DFT results

crystal & symmetry & system & theory & remark & result & measured \\
\hline
ordered Pt$_{5}$TlAs$_{0.5}$P$_{0.5}$ & Pmmm & - & LAK & - & D(E) averaged from about 0.4 eV below to about 0.4 eV above E$_{F}$ 0.213 states/eV per atom & - \\
Nb2CSn MAX phase & P63/mmc & In substituting for Sn, 1 in 8 & PBEsol & - & D(E) averaged from about 0.4 eV below to about 0.4 eV above E$_{F}$ 0.494 states/eV per atom & - \\
MoTe2 & P21/m & neutral He interstitial, 24-atom cell & r2SCAN+D3(BJ) & - & D(E) averaged from about 0.4 eV below to about 0.4 eV above E$_{F}$ 0.298 states/eV per atom & - \\
Si2CGe & R3m & - & LDA & - & D(E) averaged from about 0.4 eV below to about 0.4 eV above E$_{F}$ 0.183 states/eV per atom & - \\
Pt2Ni2GeSi3 & P4mm & Ga substituting for Si (next to 4 Ge, 5 Ni and 1 Pt), under -2% of biaxial strain in the (001) plane, 1 in 12 & PBE & - & D(E) averaged from about 0.4 eV below to about 0.4 eV above E$_{F}$ 0.254 states/eV per atom & - \\
ThSc$_{3}$As$_{4}$ & Pm$\bar{3}$m & - & r²SCAN & - & D(E) averaged from about 0.4 eV below to about 0.4 eV above E$_{F}$ 0.286 states/eV per atom & - \\
ordered K$_{0.75}$Na$_{0.25}$ & Fm$\bar{3}$m & - & PBE & - & D(E) averaged from about 0.4 eV below to about 0.4 eV above E$_{F}$ 0.598 states/eV per atom; arithmetic mean of the Voigt and Reuss shear moduli 2.91 GPa; Young's modulus E in the Hill approximation 7.71 GPa; mixing energy relative to K and Na in the Im$\bar{3}$m structure -2.194 meV atom⁻¹; ν$_{VRH}$ 0.322 & - \\
InTe & Fm-3m & - & AM05 & - & D(E) averaged from about 0.4 eV below to about 0.4 eV above E$_{F}$ 0.417 states/eV per atom & - \\
Ta$_{3}$B$_{4}$ & Immm & point defect v$_{\mathrm{B}}$[0] (9-fold site), calculated in a cell of 35 atoms & PBEsol & - & D(E) averaged from about 0.4 eV below to about 0.4 eV above E$_{F}$ 0.247 states/eV per atom & - \\
Sc$_{3}$P$_{2}$ & P4/m & - & r²SCAN & - & D(E) averaged from about 0.4 eV below to about 0.4 eV above E$_{F}$ 0.773 states/eV per atom & - \\
Hf$_{2}$CSn MAX phase & - & point defect Y$_{\mathrm{Hf}}$, 25% Y doping & r2SCAN+rVV10 & - & D(E) averaged from about 0.4 eV below to about 0.4 eV above E$_{F}$ 0.324 states/eV per atom & - \\
Au5CuSn6 & P-3m1 & - & PBE & - & D(E) averaged from about 0.4 eV below to about 0.4 eV above E$_{F}$ 0.357 states/eV per atom & - \\
TiTaNbO$_{6}$ & C2/m & point defect v$_{\mathrm{Ta}}$[0] (site 2 of 2), calculated in a cell of 36 atoms & PBEsol & - & D(E) averaged from about 0.4 eV below to about 0.4 eV above E$_{F}$ 0.196 states/eV per atom & - \\
elemental ruthenium & Fm$\bar{3}$m & point defect Rh$_{\mathrm{Ru}}$, sublattice concentration 1/27 & PBEsol & - & D(E) averaged from about 0.4 eV below to about 0.4 eV above E$_{F}$ 1.010 states/eV per atom & - \\
NbWS2Se2 & P-6m2 & - & LDA & doubtful & D(E) averaged from about 0.4 eV below to about 0.4 eV above E$_{F}$ 0.397 states/eV per atom & - \\
tetragonal tin(II) oxide & - & - & r2SCAN+D3(BJ) & - & D(E) averaged from about 0.4 eV below to about 0.4 eV above E$_{F}$ 0.034 states/eV per atom & - \\
alpha-titanium & P6$_{3}$/mmc & point defect Hf$_{\mathrm{Ti}}$, 4.17% Hf doping & PBEsol & - & D(E) averaged from about 0.4 eV below to about 0.4 eV above E$_{F}$ 1.186 states/eV per atom & - \\
metallic lithium & Fm$\bar{3}$m & - & PBEsol & - & D(E) averaged from about 0.4 eV below to about 0.4 eV above E$_{F}$ 0.494 states/eV per atom; isotropically averaged Drude plasma energy 6.655 eV; direction-averaged ρλ 9.325 10⁻¹⁶ Ω m² & Li (Im-3m): plasma energy = 6.4 eV (Drude fit to optical data) \\
β-tin Si & I41/amd & - & PBEsol & - & D(E) averaged from about 0.4 eV below to about 0.4 eV above E$_{F}$ 0.389 states/eV per atom & - \\
IrPtPd$_{2}$Si$_{4}$ & Pm & point defect Cd$_{\mathrm{Pd}}$ (next to 2 Pd, 2 Pt and 6 Si), 12.5% Cd doping & r²SCAN & - & D(E) averaged from about 0.4 eV below to about 0.4 eV above E$_{F}$ 0.229 states/eV per atom & - \\
Re$_{7}$B$_{3}$ & P6$_{3}$mc & point defect S$_{\mathrm{B}}$, 8.33% S doping & RPBE & - & D(E) averaged from about 0.4 eV below to about 0.4 eV above E$_{F}$ 0.539 states/eV per atom & - \\
TiMoN$_{2}$ & P$\bar{3}$m1 & point defect v$_{\mathrm{Mo}}$[0], calculated in a cell of 36 atoms & LDA & - & D(E) averaged from about 0.4 eV below to about 0.4 eV above E$_{F}$ 0.406 states/eV per atom & - \\
Sr5Al9 & R-3m & - & PBE & - & D(E) averaged from about 0.4 eV below to about 0.4 eV above E$_{F}$ 0.457 states/eV per atom & - \\
FeCo$_{5}$ & P$\bar{6}$m2 & - & LDA & - & D(E) averaged from about 0.4 eV below to about 0.4 eV above E$_{F}$ 1.339 states/eV per atom; spin polarization near the Fermi level -8.58 %; maximum spin magnetic moment on a single atom 1.628 μ_B & - \\